PBE predicts that monoclinic TaNb7P8 (P2/m) (remark: doubtful: it includes the strain energy of another functional's geometry) has a formation enthalpy of -0.62 eV atom⁻¹.
GFN1-xTB (tight binding) gives LiW6Se8 (R-3) a lowest optical phonon frequency at Γ (imaginary shown as negative) of -83.82 cm^-1.
r²SCAN predicts that tetragonal LiBeP (P4/nmm) has a calculated band-gap energy of 1.55 eV.
r²SCAN gives orthorhombic HfSn2SiO8 (Pmmm) (-2% isotropic strain within the (001) plane) a V/N of 10.8 Å³ per atom.
PET-OMat-S (machine-learned potential) gives tetragonal NbTaC2 (P4/mmm) a V/N of 11.3 Å³ per atom.
PBEsol predicts that rock-salt PbSe (Fm-3m) has a calculated density of 8.358 g/cm³, a mean nearest-neighbor separation of 3.052 Å, a lattice parameter a of 6.104 Å and a mean bond length between the Pb site and its 6 nearest neighbours of 3.052 Å. When PbSe (Fm-3m) is measured, the density is 8.1 g/cm³ (clausthalite, cubic, single crystal) and a = 6.14 Å (powder, X-ray diffraction).
PBE gives rhombohedral MnGeSeTe (R3m) (remark: not the ground state) a total magnetic moment per atom of 1.25 Bohr magnetons per atom.
PET-OMAD-S (machine-learned potential) predicts that rhombohedral In3GaP2As2 (R3m) has a V/N of 25.4 Å³ per atom.
PBEsol predicts that orthorhombic Sc3AlN4 (Cmmm) (+0.8% isotropic strain within the (001) plane) (remark: without LO-TO splitting) has a highest-frequency Γ mode without LO–TO splitting of 683 cm^-1.
rev-vdW-DF2 gives CuGeSSe (Pm) a mean bond length between the Cu site and its 3 nearest neighbours of 2.387 Å.
PBE gives tetragonal Ge3Si (P-4m2) (-1% strain applied along the [001] axis) a calculated lowest direct bandgap of 0.463 eV.
r²SCAN gives tetragonal Ge2Si (I-4m2) (+1% isotropic strain within the (001) plane) a (001) out-of-plane strain of -0.688 %.